First-principles data

Within DFT-PBEsol, YRhTe (F-43m) is found to have a formation enthalpy of -1.1 eV atom⁻¹.
YInO3 (Pnma) was studied in DFT-HSE06, where its V/N equals 13 Å³/atom. In experiments on YInO3 (P63cm), the volume is 13.86 Å³/atom (diffraction).
TiZrWN3 (P-6) was studied in r2SCAN+SOC, where its formation enthalpy equals -1.2 eV atom⁻¹.
Within DFT-PBEsol, Ni4CuAgAl6 (C2/m) is found to have a wavenumber of the lowest-lying optical phonon at the Brillouin zone centre (negative if imaginary) of 64.51 cm⁻¹.
Within DFT-r2SCAN, Ag5H4F (C2/m) is found to have a V/N of 12 Å³/atom.
Na2HfZr3N6 (Cm) was studied in MACE-MPA-0 (machine-learned potential), where its Hill-averaged shear modulus G_H equals 68.31 GPa, its Young's modulus (Voigt–Reuss–Hill average) equals 172.7 GPa, its frequency of the highest optical mode at Γ in the computed cell equals 593.3 cm⁻¹, its mixing enthalpy with respect to P-3m1 NaHf2N3 and P-3m1 NaZr2N3 equals 2.555 meV atom⁻¹, its isotropic Poisson ratio (VRH) equals 0.264 and its polycrystalline P-wave velocity equals 5.900 km/s.
B2PSb (R3m) was studied in DFT-HSE06, where its computed band gap E_g equals 0.9 eV.
Cd5MgS4Te2 (P3m1) was studied in DFT-r2SCAN (remark: without LO-TO splitting), where its maximum zone-center phonon frequency (no LO-TO splitting) equals 357 cm⁻¹.
Cu3RhAl4 (Im-3m) was studied in r2SCAN-L, where its DOS within ~0.4 eV of E_F equals 0.230 states/eV per atom.
Ga4AsSb3 (P3m1) (in the In4AsSb3 lattice) was studied in DFT-r2SCAN, where its average nearest-neighbor distance equals 2.750 Å and its average distance from the Ga site to its 4 nearest neighbors equals 2.793 Å.
Within SCAN, ZrNi2In (P63/mmc) is found to have a V/N of 16 Å³/atom.
V2MoCu (Fm-3m) was studied in DFT-r2SCAN, where its formation enthalpy equals 0.1 eV atom⁻¹.
GaAlBAs3 (C2221) was studied in PET-MAD-S 1.6 (machine-learned potential), where its incompressibility equals 83 GPa.
Within HSE06+BSE, CsLaMo2O8 (P-3m1) (remark: doubtful) is found to have an E_b (lowest direct exciton) of 2.534 eV, a spectral position of the lowest-energy bright exciton of 4.219 eV and a refractive index n at 589 nm with electron-hole interaction of 1.811.
Ta2Mo3 (Fmmm) was studied in DFT-HSE06, where its V/N equals 16 Å³/atom.
Within WC, RbIF (I4/mmm) is found to have a computed band gap E_g of 1.5 eV.
Mo2STe3 (P-3m1) was studied in rVV10, where its wavenumber of the lowest-lying optical phonon at the Brillouin zone centre (negative if imaginary) equals 14.24 cm⁻¹.
Within DFT-r2SCAN, Li5HBr3F (Cm) (remark: doubtful) is found to have a directional harmonic mean hole mass ⟨1/m_h*⟩⁻¹ of 0.896 m₀.
Y2Ag2TeSSe2 (Cm) was studied in DFT-r2SCAN (remark: doubtful), where its average ε_∞ equals 8.208 and its n_avg (long-wavelength limit, mean over directions) equals 2.865.
Within DFT-PBEsol, Zn3Si5 (R-3m) is found to have a V/N of 16 Å³/atom.
Within DFT-PBEsol, MgYPdCu (F-43m) is found to have an elastic-constant Debye temperature T_D of 243.1 K.
Hf4GeC2S (P-6m2) was studied in DFT-PBEsol, where its wavenumber of the lowest-lying optical phonon at the Brillouin zone centre (negative if imaginary) equals 69.70 cm⁻¹, its phonon contribution to the basal-plane electrical resistivity at room temperature equals 27.76 μΩ cm, its phonon contribution to the c-axis resistivity at room temperature equals 47.25 μΩ cm, its electron-phonon coupling parameter equals 0.523 and its conduction-electron mean free path at room temperature equals 6.136 nm.
LaGd2In3 (P4/mmm) was studied in DFT-PBEsol, where its V/N equals 27 Å³/atom.
NbTa2Mo5 (I4/mmm) was studied in DFT-PBEsol, where its V/N equals 16 Å³/atom.